formula; symmetry; system; measured; theory; remark; highest phonon wavenumber at q = 0 (without LO–TO splitting) [1/cm]
Cd3ZnS3Se; R3m; -; -; PET-OMat-S+D3(BJ) (machine-learned potential); without LO-TO splitting; 287
ordered Si0.5Ge0.5; R-3m, #166; [11-20] axis strained uniaxially by +3%; Si0.5Ge0.5 (diamond-type random alloy, Fd-3m): highest zone-centre phonon = 490 cm⁻¹ (film, 300 K, Raman scattering); GFN1-xTB (tight binding); without LO-TO splitting; 423